Within DFT-PBEsol, tetragonal Al₄PAs₂Sb in P4̄2m, No. 111 is found to have a formation energy of -0.37 eV/atom.
Within DFT (LDA), orthorhombic Cu₆AlSn in Pmm2, No. 25 (remark: doubtful: it includes the strain energy of another functional's geometry) is found to have a formation energy of -0.07 eV/atom.
Within SevenNet-l3i5 (machine-learned potential), orthorhombic ZrPtSi in Pnma, No. 62 is found to have a formation energy of -1.17 eV/atom.
Within DFT-PBE, rhombohedral ordered In₀.₅Al₀.₅Bi in R3̄m, No. 166 is found to have a formation energy of 0.12 eV/atom.
Within rev-vdW-DF2, trigonal In₂Ga₂STe₃ in P3m1, No. 156 is found to have a formation energy of -0.36 eV/atom.
Within DFT-PBE, hexagonal CaLaSn in P6₃/mmc, No. 194 is found to have a formation energy of -0.61 eV/atom.
Within PET-OMat-S (machine-learned potential), Ag2CuAl in I-4m2 is found to have a formation energy of -0.05 eV/atom.
A nanosheet of β-gallium(II) sulfide in P6₃/mmc, No. 194 (thickness 1 layer) was studied in PET-OMAD-S+D3(BJ) (machine-learned potential), where its formation energy equals -0.66 eV/atom.
monoclinic CSi₂ in Cm, No. 8 was studied in PET-OMAD-S (machine-learned potential), where its formation energy equals 0.18 eV/atom.
Within DFT-PBEsol, HfZr3Nb4N8 in P-6m2 is found to have a formation energy of -1.57 eV/atom.
cubic Fe₄AlGeO₈ in F4̄3m, No. 216 was studied in DFT-r2SCAN (remark: doubtful: it includes the strain energy of another functional's geometry), where its formation energy equals -1.89 eV/atom.
A sheet of MnBiInTe4 in R3m (1 layer) was studied in PBE+D3(BJ), where its formation energy equals -0.14 eV/atom.
Ga6P3Sb2As in C2 was studied in PET-OMat-S+D3(BJ) (machine-learned potential), where its formation energy equals -0.23 eV/atom.
Ba3Zr2TiO9 in P-3m1 was studied in DFT-PBE, where its formation energy equals -3.25 eV/atom.
Within SevenNet-0 (machine-learned potential), cubic V₄Fe₄Bi₃Sb in P4̄3m, No. 215 is found to have a formation energy of 0.17 eV/atom.
Within PET-OMAD-S (machine-learned potential), tetragonal titanium diantimonide in I4/mcm, No. 140 is found to have a formation energy of -0.47 eV/atom.
Within PET-OMat-S (machine-learned potential), hexagonal germanium carbide in P6̄m2, No. 187 (remark: doubtful: it includes the strain energy of another functional's geometry) is found to have a formation energy of 0.79 eV/atom.
hexagonal V₃Mn₃Sn₂ in P6̄m2, No. 187 was studied in PET-OMat-S (machine-learned potential), where its formation energy equals -0.01 eV/atom.
cubic Mg₄SnSiO₈ in F4̄3m, No. 216 was studied in PBE+D3(BJ), where its formation energy equals -2.60 eV/atom.
Within DFT-PBE, tetragonal NbSiAs in P4/nmm, No. 129 (remark: doubtful: it includes the strain energy of another functional's geometry) is found to have a formation energy of -0.59 eV/atom.
Within DFT-PBE, trigonal TiMo₃N₄ in P3̄m1, No. 164 is found to have a formation energy of -0.74 eV/atom.
orthorhombic RuCoNi₂PtAl₅ in Amm2, No. 38 was studied in DFT-PBE, where its formation energy equals -0.72 eV/atom.
monoclinic HfTiS₂Se₂ in P2/m, No. 10 was studied in r2SCAN+D3(BJ), where its formation energy equals -1.57 eV/atom.
Within PET-OMat-S (machine-learned potential), Ta2Nb2As4Sb3P in Cm is found to have a formation energy of -0.31 eV/atom.
Within PET-OMAD-S (machine-learned potential), rhombohedral Cd₂Zn₂Te₃Se in R3m, No. 160 is found to have a formation energy of -0.43 eV/atom.
Within DFT-PBEsol, tetragonal bismuth oxyselenide in I4/mmm, No. 139 is found to have a formation energy of -1.05 eV/atom. Measurements on it find a formation enthalpy of -438 kJ/mol (give or take 0.035, at 298 K, from decomposition pressures).
Within vdW-DF2, rhombohedral cadmium hafnate in R3c, No. 161 is found to have a formation energy of -2.87 eV/atom.
Within PET-MAD-S 1.6+D3(BJ) (machine-learned potential), cubic ordered Na₀.₂₅Li₀.₇₅H in Pm3̄m, No. 221 is found to have a formation energy of -0.38 eV/atom.
A nanosheet of α-titanium(III) chloride (thickness 1 layer) was studied in optB86b-vdW (remark: doubtful: it includes the strain energy of another functional's geometry), where its formation energy equals -1.76 eV/atom.
Within PBE+D2, CdI2-type magnesium bromide (remark: doubtful: it includes the strain energy of another functional's geometry) is found to have a formation energy of -1.68 eV/atom. In the lab, it shows a formation enthalpy of -524.2 kJ/mol, or -1.811 eV/atom (powder, 298 K, solution calorimetry).
Within DFT-PBEsol, monoclinic Sn₂Pb₆Se₅S₃ in Pm, No. 6 is found to have a formation energy of -0.52 eV/atom.
cubic K₂BiNbO₆ in Fm3̄m, No. 225 was studied in revTPSS, where its formation energy equals -1.75 eV/atom.